DFT (r2SCAN) gives ZrLi2Cs2S4 (P42/mcm, #132) a net magnetic moment μ of 0.00 μ_B/atom.
r2SCAN+rVV10 gives KV2Mo2O12As (P212121, #19) a calculated density of 3.72 g/cm3, a formation energy ΔEcp relative to the most competing phases of 79 meV atom⁻¹ and an E_coh per atom of 5.50 eV per atom.
hybrid DFT (HSE06) predicts that Zn3N2 (P-3m1) has a computed minimum direct band gap of 0.17 eV. When Zn3N2 (cubic anti-bixbyite, Ia-3) is measured, the optical gap is 1.35 eV (film, optical transmittance and reflectance).
DFT (r2SCAN) predicts that CaBa6I2F12 (P-6, #174) has a calculated density of 5.32 g/cm3 and an E_coh per atom of 5.16 eV per atom.